Calculated properties

PET-OMAD-S (machine-learned potential) run on Ba1 Si2 in P6/mmm, no. 191 finished: E_f = -0.39 eV atom⁻¹ [experimental value: Ba1 Si2 (Pnma): formation enthalpy -140 kJ/mol (powder, Knudsen effusion vapour pressures)]
r²SCAN run on Ba3 Ge7 Pb2 in C2/m, no. 12 finished: E_f = -0.26 eV atom⁻¹
PBE run on SnGe3N2Br2, sheet finished: E_f = -0.07 eV atom⁻¹
MACE-MPA-0 (machine-learned potential) run on Al12 Mo1 in Im-3, no. 204 finished: E_f = -0.13 eV atom⁻¹
PBE run on C1 Ge4 Si3 in P3m1, no. 156 finished: E_f = 0.34 eV atom⁻¹
optB88-vdW run on Ge7 S1 Se5 Sn1 Te2 in Pm, no. 6 finished: E_f = -0.28 eV atom⁻¹
PBE+D3(BJ) run on InGaSSe in P-3m1 finished: E_f = -0.55 eV atom⁻¹
PET-OMat-S (machine-learned potential) run on Ni16 Si7 Ta6 in Fm-3m, no. 225 finished: E_f = -0.60 eV atom⁻¹
MACE-MPA-0 (machine-learned potential) run on Hf2 La4 O12 Zr1 in R-3, no. 148 finished: E_f = -3.65 eV atom⁻¹
PBE run on Hf2 Se12 Sn3 Zr1, two-dimensional crystal finished: E_f = -0.79 eV atom⁻¹
PBEsol run on C1 Se1 Zr2 in R-3m, no. 166 finished: E_f = -1.25 eV atom⁻¹
PBEsol run on Co1 Ge2 Ni3 Si2 in Pm, no. 6 finished: E_f = -0.47 eV atom⁻¹